DFT results

Crystal & Symmetry & System & Functional & Remark & Result & measured \\
\hline
Cd4 Pb1 S1 Te4 & R3m, rhombohedral & - & ωB97X & doubtful: the k-mesh, or the interpolation on it, may be too coarse & theoretical direct gap Eg,dir 7.287 eV & - \\
Al1 Co3 Pt2 & P2/m, monoclinic & - & r²SCAN & doubtful: the cell isn't fully relaxed & ΔHf -0.22 eV/atom & - \\
VSeTe & P3m1 & - & PBEsol+SOC & - & theoretical band gap Eg 0.00 eV & - \\
MoWS4 & P-6m2 & - & rVV10 & - & volume 18.6 Å3/atom & - \\
Nb2CoAl8 & P4/mmm & - & LDA & - & ΔHf -0.35 eV/atom & - \\
Pd3 Ti4 W1 & P4/mmm, tetragonal & - & GGA-PBEsol & - & ΔHf -0.42 eV/atom & - \\
Na1 Sc1 Te2 & R3m, rhombohedral & same cell size and shape as ScAgTe2 & B1WC & - & theoretical band gap Eg 1.88 eV & unstrained Na1 Sc1 Te2 (R-3m): band gap 1.2 eV (powder, optical absorption) \\
GeTiO4 & Cmmm & - & HSE & - & theoretical band gap Eg 2.88 eV & - \\
Co1 In2 Sc3 & P4/mmm, tetragonal & - & GGA-PBEsol & - & stiffness matrix element C13 78.46 GPa; stiffness matrix element C33 102.8 GPa; stiffness matrix element C44 61.45 GPa; maximum spin magnetic moment on a single atom 0.837 Bohr magnetons; Poisson's ratio from the Hill-averaged bulk and shear moduli 0.300; speed of sound (longitudinal, polycrystalline) 4.776 km/s & - \\
Co1 Cr1 Ni2 & P4/mmm, tetragonal & same cell size and shape as CrCoPt2 & r²SCAN+SOC & - & average DOS within approximately ±0.2 eV of the Fermi level 1.160 states/eV per atom; maximum spin magnetic moment on a single atom 3.328 Bohr magnetons; maximum absolute m_orb over all atomic sites 0.079 Bohr magnetons & - \\
rhombohedral potassium niobate & - & strained +1.5% in shear between [11-20] and [1-100] & r²SCAN+D3(BJ)-ATM & - & total energy per atom referenced to zero strain 0.687 meV/atom; stress in shear 1.154 GPa & - \\
PbSn2ZnS4 & Cm & +3% biaxial strain in the (100) plane, other dimensions held & r²SCAN+SOC & - & total energy per atom referenced to zero strain 9.373 meV/atom; mean in-plane stress σ∥ (positive = tensile) 1.804 GPa & - \\
Ag1 Au2 In1 & P4/mmm, tetragonal & - & LDA & - & average DOS within approximately ±0.2 eV of the Fermi level 0.275 states/eV per atom; avg. Fermi velocity vF 11.89 10⁵ m/s & - \\
ringwoodite (magnesium orthosilicate) & - & - & SCAN+rVV10 & - & volume 9.2 Å3/atom & volume 9.36 Å³/atom (diffraction) \\
Hg1 Mg4 S5 & R3m, rhombohedral & - & r²SCAN & - & reciprocal of the direction-averaged inverse hole effective mass 0.526 m_e & - \\
NiSi2 & I4/mcm & on the lattice of NiAl2 & MS1 & - & theoretical band gap Eg 0.00 eV & - \\